DFT results

SevenNet-0+D3(BJ) (machine-learned potential) predicts that magnesium sulfide (MgS) (F-43m, no. 216) (+0.75% [111] uniaxial strain) (remark: without LO-TO splitting) has a highest optical phonon frequency at Γ of 309 cm^-1. In the lab, unstrained MgS (Fm-3m) shows a highest zone-centre phonon of 240 cm⁻¹ (infrared spectroscopy). LDA gives MgCaAsI (Pmm2, no. 25) (remark: without LO-TO splitting) a highest optical phonon frequency at Γ of 346 cm^-1. GGA-PBE gives TaWMoN3 (R3) (+0.75% biaxial strain in the (0001) plane) (remark: without LO-TO splitting) a highest optical phonon frequency at Γ of 530 cm^-1. r²SCAN predicts that Co2GeSi (P21) (+1.2% uniaxial strain along [001]) (remark: without LO-TO splitting) has a highest optical phonon frequency at Γ of 420 cm^-1. PBE+D3(BJ) gives trigonal Te (P3221) (at 1.5 GPa) (remark: without LO-TO splitting) a highest optical phonon frequency at Γ of 128 cm^-1. As measured, Te (crystalline tellurium (helical chains), P3121) at ambient pressure has a highest zone-centre phonon of 144 cm⁻¹ (Raman spectroscopy). SevenNet-l3i5 (machine-learned potential) predicts that VMo2N3 (R32) (remark: without LO-TO splitting) has a highest optical phonon frequency at Γ of 522 cm^-1. EAM (force field) gives Ni6MoZr (Pmm2, no. 25) (remark: without LO-TO splitting) a highest optical phonon frequency at Γ of 316 cm^-1. rev-vdW-DF2 gives iridium diselenide (IrSe2) (P-3m1, no. 164) (remark: without LO-TO splitting) a highest optical phonon frequency at Γ of 212 cm^-1. rigid-ion Morse (force field) predicts that ScAlO3 (R3c) (at 6 GPa) (remark: without LO-TO splitting) has a highest optical phonon frequency at Γ of 855 cm^-1. r²SCAN+D3(BJ) predicts that SnAl2CdO6 (P-3m1, no. 164) (biaxially strained by -1.5% in the (0001) plane) (remark: without LO-TO splitting) has a highest optical phonon frequency at Γ of 946 cm^-1. PET-OMat-S (machine-learned potential) predicts that Ag3Cu3Al2 (Pmm2) (remark: without LO-TO splitting) has a highest optical phonon frequency at Γ of 255 cm^-1. MACE-MPA-0+D3(BJ) (machine-learned potential) gives ZrAl2PbO6 (P4/mmm, no. 123) (remark: without LO-TO splitting) a highest optical phonon frequency at Γ of 850 cm^-1.